- Li6MnCl8 (space group Fm-3m, No. 225): MACE-MPA-0 (machine-learned potential) longitudinal wave velocity of the polycrystalline aggregate 5.178 km/s, isotropic aggregate VS 2.930 km/s, Debye temperature ΘD from the average sound velocity 364.3 K
- GaAl3As4 (space group Pm), +0.75% shear strain between [001] and [100]: MACE-MPA-0+D3(BJ) (machine-learned potential) E_strain 0.109 meV/atom, shearing stress (τ) 0.203 GPa
- HfSiO4 (space group Cmmm, No. 65), under biaxial strain of -2.4% in the (100) plane: DFT-r2SCAN theoretical energy band gap 2.33 eV [experiment: unstrained HfSiO4 (amorphous): band gap 6.0 eV]
- ZrTaSi2 (space group Pmm2, No. 25): DFT-PBE heat of formation -0.36 eV/atom
- wurtzite LiF, under biaxial strain of +1% in the (0001) plane: DFT-PBEsol lattice constant a 3.128 Å, unit cell dimension c 4.732 Å, density 2.148 g/cm^3, average nearest-neighbor distance 1.870 Å, shortest Li–neighbor distance in the first coordination shell 1.870 Å, longest Li–neighbour distance in the first coordination sphere 1.880 Å [experiment: unstrained LiF (cubic, Fm-3m): density 2.64 g/cm³ (298 K)]
- orthorhombic La2Ti2O7 (space group Cmc2_1, No. 36), under biaxial strain of -2.25% in the (001) plane: DFT-PBE volume 12.9 Å³/atom [experiment: unstrained La2Ti2O7 (P21): volume 12.65 Å³/atom (diffraction)]
- AgInAsCl (space group P3m1, No. 156), under biaxial strain of +2% in the (0001) plane: DFT-PBEsol softest optical mode frequency at q = 0 (negative if unstable) 23.52 cm⁻¹
- RbBiO3 (space group Pm-3m, No. 221): PET-OMat-S (machine-learned potential) bulk modulus 82 GPa